DFT results

* PtCu [No. 12], ordered variant in R-3m: PET-OMat-S (machine-learned potential) volume 13.9 Å³ per atom
* Mn2PdZn [P4/mmm], +0.5% biaxial strain in the (001) plane: PET-OMat-S (machine-learned potential) volume 14.7 Å³ per atom
* In2CrFe3O9 [Ama2]: PBE+U volume 11.8 Å³ per atom
* Ti2PN [No. 123], under 3 GPa pressure: PBE volume 12.5 Å³ per atom
* TiSSe [No. 160]: PBE+D3(BJ) volume 19.7 Å³ per atom
* Ga5AlN6 [Cm]: BLYP+D3(BJ) volume 11.5 Å³ per atom
* MgPb3V2O9 [Cm]: PBE+U volume 15.5 Å³ per atom
* Hg3Se2Te [No. 156]: r²SCAN volume 31.5 Å³ per atom
* RuCo3Si8 [No. 65], (001) biaxial strain, ε = -2.25%: MACE-MPA-0 (machine-learned potential) volume 13.2 Å³ per atom
* Al2NP [P3m1]: MACE-MPA-0 (machine-learned potential) volume 15.2 Å³ per atom
* zinc blende CdS [No. 216], (111) biaxial strain, ε = -1.5%: PBE volume 25.7 Å³ per atom [experiment: unstrained CdS (F-43m): volume = 24.81 Å³/atom (diffraction)]
* Sn3Sb2Te6 [No. 12], (010) biaxial strain, ε = +1.5%: PBEsol volume 32.5 Å³ per atom
* Sc2Sn2O7 [No. 227], under 3 GPa pressure: PBE volume 11.9 Å³ per atom
* Fe2O3 [No. 167], (0001) biaxial strain, ε = -4.5%: PBEsol volume 8.2 Å³ per atom [experiment: unstrained Fe2O3 (C2/c): volume = 10.07 Å³/atom (293 K, diffraction)]
* NbTaSi2 [No. 123]: PBE volume 17.1 Å³ per atom
* ZrTi2O6 [No. 5]: CHGNet 0.3.0 (machine-learned potential) volume 21.8 Å³ per atom
* Dion–Jacobson layered perovskite CsLaNb2O7: r²SCAN volume 15.7 Å³ per atom [experiment: volume = 15.49 Å³/atom (296 K, diffraction)]
* Hf2Zr2TiN5 [No. 71], (010) biaxial strain, ε = -1%: r²SCAN volume 11.2 Å³ per atom
* rock salt GaN: PBEsol volume 9.4 Å³ per atom [experiment: GaN (P63mc): volume = 11.52 Å³/atom (diffraction)]
* HfTiO4 [Pmmn], at 5 GPa: PET-MAD-S 1.6 (machine-learned potential) volume 10.3 Å³ per atom
* lime (CaO): MACE-MPA-0 (machine-learned potential) volume 14.1 Å³ per atom [experiment: volume = 13.94 Å³/atom (298 K, diffraction)]
* SiGa [No. 216]: r²SCAN volume 21.9 Å³ per atom
* In2PSb [No. 123]: PET-OMat-S (machine-learned potential) volume 25.4 Å³ per atom
* B8P3As2Sb3 [No. 156]: PBE volume 14.7 Å³ per atom